Computed values

1. Th$_2$Fe$_{17}$ (R$\bar{3}$m): MACE-MPA-0 (machine-learned potential) elastic stiffness c44 57.55 GPa, Voigt-Reuss-Hill Poisson ratio ν$_{VRH}$ 0.313, aggregate compressional wave velocity V$_P$ 4.649 km/s, aggregate shear-wave velocity V$_S$ 2.425 km/s, Debye temperature from elastic constants 336.0 K
2. CrO$_3$ (Ama2), +1.5% strain along the [001] axis, no transverse cell relaxation: PBE+D3(BJ) (remark: without LO-TO splitting) ω$_{max}$(Γ) 1049 cm-1
3. ordered Sn$_{0.25}$Ge$_{0.5}$Si$_{0.25}$O$_2$ (C2/m), +0.5% equibiaxial strain in (001): DFT (r2SCAN) mean atomic volume 9.6 Å³ per atom
4. ordered SrZr$_{0.5}$Ti$_{0.5}$O$_3$ (I4/m): DFT (r2SCAN) (remark: without LO-TO splitting) ω$_{max}$(Γ) 820 cm-1
5. NaMgSb (P4/nmm), lattice fixed to that of NaMgBi: DFT (r2SCAN) elastic stiffness c33 44.11 GPa, elastic stiffness c44 13.06 GPa, Voigt-Reuss-Hill Poisson ratio ν$_{VRH}$ 0.229, aggregate compressional wave velocity V$_P$ 3.690 km/s, aggregate shear-wave velocity V$_S$ 2.188 km/s, Debye temperature from elastic constants 235.1 K
6. RbMnF$_4$ (P2$_1$/c): DFT (r2SCAN) largest on-site spin moment 3.780 Bohr magnetons [measured: ordered moment 2.97 μB (for Mn, 1.5 K, neutron powder diffraction)]
7. 4H-GeC, +2% equibiaxial strain in (0001): SCAN effective mass of electrons 0.36 mₑ
8. S (P3121): DFT (PBE) min. optical phonon freq. at Γ (imag. as negative) 47.71 cm-1
9. LaYTa$_2$O$_8$ (P2), -1% equibiaxial strain in (010): DFT (PBEsol) strain-induced change in total energy 2.743 meV/atom, ⟨σ$_∥$⟩ (tension positive) -3.236 GPa
10. MgTe$_2$ (R$\bar{3}$m): revPBE+D3(BJ) (remark: doubtful) density of electronic states g(E) within roughly 0.2 eV on either side of the Fermi level 0.176 states/eV per atom
11. SC16 GaAs: DFT (PBEsol) (remark: without LO-TO splitting) ω$_{max}$(Γ) 249 cm-1 [measured: GaAs (F-43m): highest zone-centre phonon 268.2 cm⁻¹ (far-infrared ellipsometry)]
12. ordered NbAs$_{0.5}$P$_{0.5}$ (Cm), ε_[100] = -2%, uniaxial: DFT (PBE) unit cell dimension a 11.83 angstrom, lattice constant b 3.418 angstrom, c 6.868 angstrom, crystallographic density D$_x$ 7.261 g/cc, mean nearest-neighbour (NN) spacing 2.551 angstrom, minimum first-shell coordination distance d$_{min}$ of Nb 2.510 angstrom
13. ordered Ba$_{0.5}$Sr$_{0.5}$Hf$_{0.5}$Ti$_{0.5}$O$_3$ (Cm): DFT (r2SCAN) mean atomic volume 13.2 Å³ per atom
14. CdTe, ε_[111] = -0.5%, uniaxial: GW (G₀W₀@PBE) calculated E$_g$ 1.45 eV [measured: CdTe (F-43m): band gap 1.4 eV (p-type electrode)]
15. TiO2-II (Pbcn), -1% biaxial strain in the (010) plane: DFT (PBEsol) longest Ti bond length in the first coordination shell 2.087 angstrom, out-of-plane strain ε$_⊥$ for the (010) orientation 1.060 %
16. EuSnN2 (P3m1), -2% biaxial strain in the (10-10) plane: DFT (PBE) density of electronic states g(E) within roughly 0.2 eV on either side of the Fermi level 1.089 states/eV per atom, mean Fermi velocity ⟨v$_F$⟩ 0.895 10⁵ m/s, degree of spin polarisation around E$_F$ 87.30 %, largest on-site spin moment 6.322 Bohr magnetons, strain-induced change in total energy 4.774 meV/atom, ⟨σ$_∥$⟩ (tension positive) -2.034 GPa